Simulation summary

B20 CoSi (P213) was studied in r2SCAN, where its length of lattice vector a equals 4.383 Å, its calculated density equals 6.863 g/cm³, its average nearest-neighbour interatomic distance equals 2.293 Å and its shortest interatomic distance involving Co equals 2.293 Å. Experimentally, it has a = 4.443 Å (FeSi type (B20)) and a density of 6.592 g/cm³ (FeSi type, X-ray).
CoPtSi (No. 129) was studied in MACE-MPA-0 (machine-learned potential), where its lowest zone-centre optic mode frequency (negative when imaginary) equals 77.75 1/cm.
Within r2SCAN, Ta4ZrNbW2Co4 (Amm2) (+1.5% biaxial strain in the (001) plane, other dimensions held) (remark: without LO-TO splitting) is found to have a highest Γ-point phonon frequency of 310 1/cm.
Within HSE06, ZrSrP2O8 (No. 12) (in the unit cell of SrZrAs2O8) is found to have a calculated smallest valence-to-conduction band gap at the same k-point of 5.666 eV.
Within r2SCAN, LuSbO4 (No. 12) is found to have a calculated smallest valence-to-conduction band gap at the same k-point of 3.593 eV.
HgPbK2Cl6 (No. 146) was studied in PBEsol, where its cell volume per atom equals 30 Å3/atom.
Within r2SCAN, periclase (MgO) is found to have an isotropic average of the lattice thermal conductivity tensor at 300 K of 61.18 W/mK and a Tr(κL)/3 at 300 K with zero isotopic mass variance of 70.26 W/mK. As measured, MgO (Fm-3m) has a thermal conductivity of 60 W/(m K) (295 K).
full-Heusler GaFe2V was studied in PBEsol, where its calculated density equals 8.582 g/cm³, its average nearest-neighbour interatomic distance equals 2.444 Å, its length of lattice vector a equals 5.645 Å and its average nearest-neighbor distance at the 8-coordinate Fe site equals 2.444 Å. When GaFe2V (Fm-3m) is measured, a = 5.77 Å.
Sn3Se4Te2 (No. 164) was studied in r2SCAN, where its DOS near EF (about ±0.2 eV) equals 0.157 states/eV per atom.
Within LDA, CdS (No. 136) (uniaxial strain ε = -3.6% along [110]) is found to have a calculated Eg of 0.9 eV. Experiment gives unstrained CdS (hexagonal, P63mc) a band gap of 2.42 eV.
Pb2BeS3 (No. 71) was studied in PET-OMat-S (machine-learned potential), where its lowest zone-centre optic mode frequency (negative when imaginary) equals -276.0 1/cm.
Ca2IrRhN2 (Pmmm) was studied in vdW-DF, where its formation energy from the elements equals -0.9 eV per atom.
Zn2Be (No. 139) was studied in LAK (remark: doubtful), where its mean carrier speed at the Fermi energy equals 11.39 10⁵ m/s.
Within r2SCAN, NiSiP (No. 216) (in the unit cell of NiAlP) is found to have a magnetic moment of 0.0 μB per atom.
Within r2SCAN, PbSnIn8 (No. 12) ((010) plane strained biaxially by -0.8%) (remark: without LO-TO splitting) is found to have a highest Γ-point phonon frequency of 112 1/cm.
SnNi6Nb (No. 123) was studied in HSE06 (remark: without LO-TO splitting), where its highest Γ-point phonon frequency equals 268 1/cm.
Al5CoLa (No. 123) (external pressure of 6 GPa) was studied in r²SCAN+rVV10, where its calculated Eg equals 0.0 eV.
Within PBEsol, B5PAs2Sb2 (No. 44) (remark: doubtful: the gap is so narrow that the bands may be inverted) is found to have a mh* (harmonic average over directions) of 0.232 m₀.
Au4AgZr (No. 216) was studied in r2SCAN, where its DOS near EF (about ±0.2 eV) equals 0.602 states/eV per atom.
Within r²SCAN+SOC, SnHgCu2Se2STe (No. 8) is found to have a DOS near EF (about ±0.4 eV) of 0.113 states/eV per atom and an energy relative to the composition-weighted average of Cu2HgSnSe3Te and Cu2HgSnS3Te in their Cm forms of -3.695 meV per atom.
Within rev-vdW-DF2, AlMgCa (No. 189) (remark: doubtful) is found to have a DOS near EF (about ±0.2 eV) of 0.532 states/eV per atom.
Within PBEsol+DMFT, TiTa2Nb3N6 (P3m1) is found to have a calculated Eg of 0.0 eV.
Within PBEsol, Zr2NaPTe2 (No. 166) is found to have an incompressibility of 60 GPa.
Sn3Co6V2Ti (No. 71) (external pressure of 4 GPa) was studied in r2SCAN, where its magnetic moment equals 0.7 μB per atom.